DFT results

When LaVO4 (monazite, P21/c) at ambient pressure is measured, the highest zone-centre phonon is 881 cm⁻¹ (infrared). Calculations on t-LaVO₄ (pressurized to 1.5 GPa) with PBEsol (remark: without LO-TO splitting) yield a highest phonon wavenumber at q = 0 (without LO–TO splitting) of 879 cm⁻¹.
Calculations on the calcium zirconium oxide Ca₂Zr₃O₈ (C2/m) with rigid-ion Morse (force field) (remark: without LO-TO splitting) yield a highest phonon wavenumber at q = 0 (without LO–TO splitting) of 782 cm⁻¹.